Simulation summary

vdW-DF2 run on YFe3 (R-3m) finished: volume = 16 Å3/atom
r²SCAN+rVV10 run on Ta5Ge3 (I4/mcm) finished: cell length a = 6.611 Å, lattice constant c = 11.988 Å [experimental value: a = 6.6, c = 12.01 Å (α, tetragonal)]
vdW-DF3-opt2 run on calcite-type nickel(II) carbonate finished: formation energy from the elements = -1.2 eV atom⁻¹ [experimental value: formation enthalpy = -680 kJ/mol (298 K)]
r²SCANh run on cyanospinel mercuric potassium cyanide finished: calculated band gap = 7.2 eV
vdW-DF-cx run on indium orthoniobate (P2/c) finished: formation energy from the elements = -2.3 eV atom⁻¹
optB88-vdW run on rock-salt NaCl (Fm-3m) finished: C33 = 60.2 GPa, C44 = 13.0 GPa, C66 = 13.0 GPa [experimental value: C44 = 12.8 GPa (cubic, single crystal, 298 K, adiabatic), C66 = 12.8 GPa (single crystal)]
r²SCAN+D3 run on scheelite-type barium molybdate(VI) finished: bulk modulus B_0 = 66 GPa [experimental value: bulk modulus = 56 GPa (scheelite, high-pressure synchrotron powder X-ray diffraction)]
PBEsol-1/2 run on Na2CdSnS4 (C2), structure from r2SCAN with the rVV10 vdW correction finished: calculated direct gap E_g^dir = 3.05 eV
HSE06 run on La3LuSe6 (Pnnm) finished: calculated band gap = 1.1 eV [experimental value: band gap = 1.26 eV (powder, diffuse reflectance)]
r²SCAN run on aluminium (Fm-3m) finished: cell length a = 3.993 Å [experimental value: a = 4.049 Å (298 K)]
r²SCAN run on LaAu (Pnma) finished: formation energy from the elements = -0.9 eV atom⁻¹
HSE06+D3 run on alpha-titanium silicocarbide finished: cell length a = 3.006 Å, lattice constant c = 17.376 Å [experimental value: a = 3.07, c = 17.67 Å]
MS2 run on grossular (Ca3Al2Si3O12) finished: cell length a = 11.836 Å [experimental value: a = 11.85 Å (grossularite)]
vdW-DF2 run on Ti2AlN MAX phase finished: bulk modulus B_0 = 140 GPa [experimental value: bulk modulus = 169 GPa (MAX phase)]
RPBE run on NiAs-type manganese monoarsenide finished: μ_spin(Mn) = 3.21 μB, μ_spin(As) = 0.13 μB [experimental value: ordered moment = 3.4 μB (NiAs type, for Mn), ordered moment = 0.23 μB (NiAs type, for As, induced, antiparallel to Mn moment, neutron diffraction)]
r²SCAN run on Nowotny–Juza LiCdP finished: calculated band gap = 1.1 eV [experimental value: band gap = 1.3 eV (half-Heusler)]
RPBE run on vysotskite (PdS) (P42/m) finished: volume = 18 Å3/atom [experimental value: volume = 17.08 Å³/atom (diffraction)]
vdW-DF2 run on spinel-type zinc potassium cyanide finished: C33 = 26.8 GPa, C44 = 3.1 GPa, C66 = 3.1 GPa
r²SCAN+rVV10 run on beryl (Be3Al2Si6O18) finished: isotropic shear modulus = 78.6 GPa, isotropic modulus of elasticity E = 207 GPa, ν_iso = 0.316, C11 = 314 GPa, C12 = 134 GPa, C13 = 126 GPa [experimental value: shear modulus = 79.15 GPa (beryl, single crystal, 298 K, sample of density 2.698 g/cm3, Hill average from single-crystal elastic constants, ultrasonic pulse), Poisson's ratio = 0.309 (beryl, single crystal, 298 K, sample of density 2.698 g/cm3, Hill average from single-crystal elastic constants, ultrasonic pulse), C11 = 308.5 GPa (hexagonal, single crystal, 298 K), C12 = 128.9 GPa (hexagonal, single crystal, 298 K), C13 = 118.5 GPa (hexagonal, single crystal, 298 K)]
rev-vdW-DF2 run on Tl2O3 (Ia-3) finished: formation energy from the elements = -0.8 eV atom⁻¹ [experimental value: formation enthalpy = -390.6 kJ/mol (298 K)]
GGA-PBEsol run on beta-sulfate of potash (remark: without LO-TO splitting) finished: maximum zone-center phonon frequency (no LO-TO splitting) = 1141 cm⁻¹ [experimental value: highest zone-centre phonon = 1146 cm⁻¹ (powder, Raman)]
PBE+D3 run on rock-salt barium sulphide finished: high-frequency dielectric constant ε_∞ = 4.82 [experimental value: electronic permittivity = 4.64 (rock-salt)]
r²SCAN0 run on K3Cr2P3S12 (P2_1/c) (remark: it relaxed far from the starting structure) finished: volume = 27 Å3/atom [experimental value: volume = 26.15 Å³/atom (diffraction)]
HSE06 run on BGSe (Pc) finished: calculated band gap = 2.6 eV [experimental value: band gap = 2.64 eV]
r²SCAN run on Ta3N5 (Cmcm) (remark: the highest of several in any direction) finished: wavenumber of the LO mode at the zone centre = 954 cm⁻¹
HSE06+D3 run on TiBr4 (Pa-3) finished: formation energy from the elements = -1.2 eV atom⁻¹ [experimental value: formation enthalpy = -617.98 kJ/mol (298 K)]
G0W0 from HSE06 run on hexagonal yttrium monoaluminate (P6_3/mmc), r²SCAN-relaxed geometry finished: calculated direct gap E_g^dir = 6.95 eV
LAK run on cadmium silicon diphosphide chalcopyrite finished: isotropic shear modulus = 44.2 GPa, isotropic modulus of elasticity E = 112 GPa, ν_iso = 0.269, C11 = 128 GPa, C12 = 55.5 GPa, C13 = 63.5 GPa
RPBE run on rock-salt praseodymium monoarsenide (remark: 4f levels left out) finished: calculated band gap = 0.0 eV
GGA-PBE run on HgCr2S4 (Fd-3m) finished: μ_spin(Cr) = 2.71 μB [experimental value: ordered moment = 2.71 μB (for Cr, 4.2 K)]
r²SCANh run on CABB (Fm-3m) (remark: the highest of several) finished: wavenumber of the LO mode at the zone centre = 176 cm⁻¹
OFR2 run on C54 titanium disilicide finished: cell length a = 4.766 Å, b = 8.206 Å, lattice constant c = 8.524 Å [experimental value: a = 4.8, b = 8.268, c = 8.552 Å (diffraction, on the paper's own axes)]